First-principles data

We ran DFT-PBEsol on the strontium hafnium bismuth antimonide SrHfBi2Sb4 (space group #123) (ε_biax = +1% in the (001) plane) and found that its strain normal to the (001) plane is -1.590 %.

When the chromium manganese oxide CrMnO4 (space group #65) ([001] axis strained uniaxially by +1.6%) is calculated with DFT-PBE, the volume is 9.6 Å³/atom. Experimentally, unstrained CrMnO4 (Cmcm) has a volume of 12.84 Å³/atom (298 K, diffraction).

We ran MACE-MPA-0 (machine-learned potential) on the ruthenium cobalt silicide RuCoSi4 (space group #166) (remark: doubtful: it relaxed to a cell whose proportions differ from the given one's by over 8%) and found that its elastic constant C11 is 197.9 GPa, its elastic constant C12 is 142.5 GPa, its elastic constant C13 is 149.4 GPa, its elastic constant C33 is 218.7 GPa and its elastic constant C44 is 30.07 GPa.

We ran PW91 on GeHf3O8 (space group #63) and found that its computed band gap is 2.08 eV.

We ran DFT-r2SCAN on the niobium molybdenum oxide Nb3MoO8 (space group #65) and found that its volume is 11.7 Å³/atom.

When the lead aluminum sulfide PbAl2S4 (space group #66) (ε_biax = +2% in the (001) plane) is calculated with DFT-PBEsol, the volume is 23.1 Å³/atom.

When ZnY4As4O (space group #215) is calculated with DFT-PBEsol, the volume is 21.5 Å³/atom.

We ran DFT-r2SCAN on the lithium iron tungsten oxide LiFeWO4 (space group #95) and found that its largest spin moment on one atom is 3.580 μB.